When In3AlAsSb3 (space group Pmm2) is calculated with rMGGAC, the calculated band gap is 1.07 eV. We ran PBEsol on AlInMgTe4 (space group I-4) (-2% uniaxial strain along [100]) and found that its calculated band gap is 1.20 eV. We ran HSE06 on Bi2O2S (space group Pnnm) (+0.5% uniaxial strain along [001]) and found that its calculated band gap is 1.60 eV. We ran vdW-DF3-opt2 on ZrSeS4 (space group P2/m) and found that its calculated band gap is 0.88 eV. We ran LDA on NbCoSi (space group F-43m) and found that its calculated band gap is 0.80 eV. When Pd2AgZn (space group P4/mmm) is calculated with r2SCAN, the calculated band gap is 0.00 eV. When Pt2NbTa (space group C2/m) is calculated with HSE06, the calculated band gap is 0.00 eV. We ran r2SCAN-L on ZnNi2Sc3 (space group P4/mmm) (-1.2% biaxial strain in the (100) plane) and found that its calculated band gap is 0.00 eV. When Sr2CAs2BrI (space group Cm) is calculated with GLLB-SC, the calculated band gap is 2.02 eV. We ran B3PW91 on Al3BN3P (space group P3m1) (on the lattice of Ga3BN3P) and found that its calculated band gap is 2.51 eV. When LaAuInGe2 (space group I-4m2) is calculated with PBEsol, the calculated band gap is 0.00 eV. We ran DD-r2SCANH on zincblende ZnTe (at 4 GPa) and found that its calculated band gap is 2.88 eV. In the lab, ZnTe (sphalerite, F-43m) at ambient pressure shows a band gap of 2.25 eV (at Γ). We ran r2SCAN on CaBa7O8 (space group P-6m2) and found that its calculated band gap is 2.88 eV. When Cu2InGaS4 (space group I-42m) is calculated with HSE06, the calculated band gap is 1.46 eV. When Zr3AgZn2 (space group P4/mmm) (+1.6% biaxial strain in the (001) plane, other dimensions held) is calculated with HSE06, the calculated band gap is 0.00 eV. We ran HSE06 on Nb2TaSb3 (space group Imm2) and found that its calculated band gap is 0.00 eV. When Al4GaPdSc (space group P4/mmm) is calculated with HSEsol+SOC, the calculated band gap is 0.00 eV. When RhIrBaP2 (space group I-4m2) is calculated with PBEsol, the calculated band gap is 0.00 eV. We ran r2SCAN on Zr3HfGe4 (space group Cm) and found that its calculated band gap is 0.00 eV. We ran LDA on Sn3Se4Te2 (space group P-3m1) (on the lattice of Pt3Se4Te2) (remark: doubtful: it relaxed to a cell whose proportions differ from the given one's by over 8%) and found that its calculated band gap is 0.00 eV. We ran PBEsol+D3 on ZnCu2GeTe3S (space group Cm) (+1.2% uniaxial strain along [010]) and found that its calculated band gap is 0.00 eV. We ran HSE06 on Ga2MgO4 (space group Cmcm) and found that its calculated band gap is 4.67 eV. We ran TASK on Mg2Sr3BaAs4 (space group Cm) (-0.75% uniaxial strain along [001]) and found that its calculated band gap is 2.21 eV. We ran HSE06 on NbHfC2 (space group R-3m) (+1% biaxial strain in the (11-20) plane) and found that its calculated band gap is 0.00 eV. When PbCd2STe2 (space group P3m1) (on the lattice of Cd2HgSTe2) is calculated with HSE06, the calculated band gap is 1.36 eV. When GaScO2Se (space group P4mm) is calculated with AM05, the calculated band gap is 0.99 eV. We ran HSE06 on Ba2NaIn (space group Immm) and found that its calculated band gap is 0.00 eV. When delafossite CuGaO2 (space group R-3m) is calculated with r2SCANh, the calculated band gap is 2.14 eV. In the lab, it shows a band gap of 2.55 eV (powder, optical absorption). When SnAl2MgO6 (space group P-3m1) is calculated with DD-RSH-CAM+SOC, the calculated band gap is 3.22 eV. When cubic SnCa2 (+2% uniaxial strain along [001], other dimensions held) is calculated with DD-RSH-CAM, the calculated band gap is 0.95 eV. As measured, unstrained SnCa2 (Pnma) has a band gap of 0.9 eV (298 K). When CuPb2O4 (space group I4/mmm) is calculated with r2SCAN, the calculated band gap is 0.00 eV. When Cd5Se3Te2 (space group Imm2) (+0.8% biaxial strain in the (010) plane) is calculated with HSE06, the calculated band gap is 1.31 eV. In experiments on CdSe0.6Te0.4 (hexagonal, P63mc), the band gap is 1.55 eV (film, optical absorption).